Computed values

vdW-DF3-opt1 gives a Ba_La center in LaRuPdSi2 in No. 119 (1 in 9) a N(E) within ~0.4 eV of E_F of 0.566 states/eV per atom.
PBEsol predicts that Mg6RhPt in No. 12 has a N(E) within ~0.4 eV of E_F of 0.351 states/eV per atom.
r2SCAN predicts that In2GeSTe2(11-20) surface in No. 156 (4.1 Å film) has a computed lowest direct band-gap energy E_dir of 1.061 eV.
sX-LDA gives the (110) surface of NaCaP in F-43m (19.0 Å film) an electron affinity (EA) of 2.69 eV.
HSEsol predicts that a Sn_Bi center in CsKPb2Bi2 in No. 8 (1 in 12) has a N(E) within ~0.4 eV of E_F of 0.148 states/eV per atom.
AM05 predicts that a neutral S_P center in KNa2PO3S in No. 8 (32-atom cell, from the pure elements) (remark: doubtful: it includes the strain energy of another functional's geometry) has an energy of formation of 4.71 eV.
HSE06 gives P substituting for As (site 4 of 4) in Ga6AlAs7 in I-4m2 (1 in 14) a computed largest gap near E_F of 1.540 eV and a computed E_LUMO − E_HOMO of 1.540 eV.
r2SCAN+D3(BJ) gives an ultrathin sheet of Hf2TiS2Se4 in No. 12 (1 layer) an electron affinity (EA) of 5.40 eV.
r2SCAN predicts that a Cd_Al center (6-fold site) in Y3Ag2Al7 in No. 12 (1 in 21) has a N(E) within ~0.4 eV of E_F of 0.365 states/eV per atom.
r2SCAN predicts that a neutral P_Ga center in In3GaP3Sb in No. 38 (32-atom cell) has a mean radial displacement of the defect's first coordination shell (positive outward) of 0.027 angstrom and a maximum change in position of a host atom of 0.168 angstrom.
HSE06 predicts that ilmenite CdTiO3 in No. 148 has an average volume per atom of 11.9 Å³/atom. As measured, it has a volume of 11.85 Å³/atom (diffraction).
PBEsol predicts that SrCo2Sb2(101) surface in No. 139 (12.0 Å film) has a surface energy per unit area of 1.01 J m⁻².
PBEsol predicts that Se(010) surface in No. 63 (7.8 Å film) has a WF of 4.97 eV. Experiment gives Se (phase not stated) a work function of 5.9 eV (clean surface in vacuum).
PET-MAD-S 1.6 (machine-learned potential) predicts that a neutral Si_Sn center (site 1 of 2) in SnSi5 in No. 156 (36-atom cell, Sn-rich) has an energy of formation of -0.80 eV.
r2SCAN gives a neutral v_O center (site 1 of 4) in La5Ir2O12 in No. 12 (38-atom cell, from the pure elements) an energy of formation of 3.35 eV.
r2SCAN gives CsGaBr4 in Pnma an average volume per atom of 39.0 Å³/atom.
SevenNet-l3i5 (machine-learned potential) predicts that MgBeGe2P3Sb in No. 1 has a modulus of rigidity (Hill average) of 22.52 GPa, an isotropic Young's modulus in the Voigt–Reuss–Hill (VRH) scheme of 60.10 GPa, a largest normal-mode wavenumber at the simulation cell's Brillouin-zone center of 552.7 cm^-1, an energy relative to the composition-weighted average of Be2Ge2P3Sb and Mg2Ge2P3Sb in their C2 forms of 35.85 meV atom⁻¹, a Voigt-Reuss-Hill Poisson ratio ν_VRH of 0.335 and a polycrystalline longitudinal sound velocity of 4.928 km s⁻¹.
PBEsol predicts that a Ge_Ga center in Ta4GaTe4Se4 in No. 216 (1 in 4) has a N(E) within ~0.4 eV of E_F of 0.605 states/eV per atom.
LDA gives a neutral v_Fe center in MnFe2Co3Ni6 in No. 10 (24-atom cell) a N(E) within ~0.4 eV of E_F of 1.353 states/eV per atom, a spin polarization near the Fermi level of -8.83 %, a net spin magnetization integrated over the cell of 26.37 μB and a largest on-site spin moment of 2.579 μB.
PET-MAD-S 1.6+D3(BJ) (machine-learned potential) gives N substituting for Si in Ra2Si in Fm-3m (1 in 8) a substitutional energy of 1.28 eV.
PBEsol gives a Ge_Nb center (12-fold site) in Nb5Te4 in No. 87 (1 in 15) a N(E) within ~0.4 eV of E_F of 0.607 states/eV per atom.
r2SCAN predicts that Sr2NiO3Cl(100) surface in No. 129 (7.6 Å film) has a largest on-site spin moment of 0.952 μB.
r2SCAN+D3(BJ) predicts that an ultrathin sheet of W2ReS3Se3 in No. 8 (1 layer) has an average nearest-neighbor distance of 2.426 angstrom, a vertical distance between the top and bottom atoms of 3.412 angstrom, an a of 3.306 angstrom and a cell parameter along the b axis of 16.75 angstrom.
HISS predicts that the (11-20) surface of HfPdNiAl in P-6m2 (8.3 Å film) has a computed band gap of 0.00 eV.
r2SCAN+rVV10 gives a neutral Cr vacancy in Ca3CrN3 in Cmcm (28-atom cell) a N(E) within ~0.4 eV of E_F of 0.145 states/eV per atom, a net spin magnetization integrated over the cell of 0.000 μB and a largest on-site spin moment of 0.000 μB.
optB88-vdW gives Cu3AsS4 in No. 215 a N(E) within ~0.4 eV of E_F of 0.356 states/eV per atom.
PBEsol predicts that a film, in (10-11) orientation, of Mg8Ag6Sn (about 13 Å thick (on the ordered crystal's own axes), with Zn for the outermost Ag) has an average nearest-neighbor distance of 2.753 angstrom, a vertical distance between the top and bottom atoms of 11.31 angstrom and a separation between a replacement atom and the closest atom in the rest of the thin film of 2.683 angstrom.
PBEsol predicts that wolframite-type GaTaO4(010) surface in No. 13 (5.6 Å film) (remark: doubtful: the cells may differ in a second way, such as a distortion that only some of them made, so their differences needn't come from the stated change) has an electron affinity (EA) of 3.86 eV.
r2SCAN gives Ti2V4W3 in No. 164 an average volume per atom of 14.8 Å³/atom.
HSEsol predicts that BeTl2GeTe4(001) surface in No. 121 (16.4 Å film) has a computed band gap of 0.74 eV.
MACE-MPA-0 (machine-learned potential) predicts that ordered Ca4Mg1.5Zn1.5 in No. 38 has a largest normal-mode wavenumber at the simulation cell's Brillouin-zone center of 229.2 cm^-1 and an energy relative to the composition-weighted average of Ca4Mg3 and Ca4Zn3 in their I4/mmm forms of -8.530 meV atom⁻¹.
PBEsol predicts that MgBeZn2Te4(11-20) surface in No. 156 (6.4 Å film) has an IP of 5.55 eV.